formula; symmetry; system; experimental value; theory; volume [Å³ per atom]
In3GaP4; Amm2; +1.5% biaxial strain in the (001) plane; -; DFT-r2SCAN; 24.7
Pt2TiS2Se4; Cm; -; -; rev-vdW-DF2; 20.6
cubic perovskite NbBaO3; Pm-3m; -; volume 13.18 Å³/atom (diffraction); DFT-r2SCAN; 13.8
Zn3Mg3P4; P-43m; -; -; DFT-r2SCAN; 19.4
fcc Pd; -; -; volume 14.75 Å³/atom (diffraction); EAM (force field); 14.7
SnWSr4O8; P4/mmm; [100] axis strained uniaxially by +4.5%; -; DFT-r2SCAN; 14.9
V2CO; P6_3/mmc; -; -; PET-MAD-S 1.6 (machine-learned potential); 9.1
ScRe5; C2/m; -; -; MACE-MPA-0 (machine-learned potential); 15.5
W7Ta; C2/m; [100] axis strained uniaxially by -1.6%; -; SevenNet-0 (machine-learned potential); 16.4
V2ZrC2; Immm; -; -; DFT-PBEsol; 12.0
LuNbO4; I41/amd; -; -; WC; 13.9
ZnMg4SSe4; P1; [001] axis strained uniaxially by -2%; -; DFT-HSE06; 24.7
TiTa4Cr5; P4/mmm; -; -; DFT-PBEsol; 14.2
SnHf2O; Fdd2; at 2 GPa; -; DFT-HSE06; 17.9
RhW; Amm2; -; -; DFT-PBEsol; 14.6
TaZrS2Te2; P3m1; -; -; r2SCAN+D3(BJ); 24.7
In4N2AsSb; P-4m2; -; -; PET-OMat-S (machine-learned potential); 23.5
Ge4STe3; R3m; -; -; MACE-MPA-0 (machine-learned potential); 26.7
Re2Nb5; R-3m; -; -; PET-OMat-S (machine-learned potential); 17.2
MnAuCoGe; F-43m; -; -; r2SCAN-L; 15.1
Zn2CdMg2Se5; I-4m2; [100] axis strained uniaxially by +1.2%; -; PET-MAD-S 1.6 (machine-learned potential); 25.4
rhombohedral As2Te3; -; (0001)-plane biaxial strain: +2.25%; unstrained As2Te3 (C2/m): volume 28.45 Å³/atom (diffraction); r2SCAN+D3(BJ); 28.4
Ta3AgAu; Fmm2; Fmm2 order; -; PET-OMAD-S (machine-learned potential); 17.2
CuAg4Mo3; P2/m; -; -; SevenNet-0 (machine-learned potential); 16.1